Simulation summary

* monoclinic K3YF6 (space group P2_1/c): LDA (remark: the highest polar mode's) zone-center TO phonon frequency 430 1/cm
* CaF2-type CoSi2: PBE0 volume per atom 12.4 Å^3/atom [lab value: volume = 12.87 Å³/atom (diffraction)]
* hexagonal RhPb (space group P6/mmm): MS2 lattice constant a 5.654 Å, unit-cell edge length c 4.448 Å [lab value: a = 5.678, c = 4.428 Å (diffraction)]
* MgAl2O4 spinel (space group Fd-3m): r²SCAN+D4 ε(0) 7.8 [lab value: static permittivity = 8.2]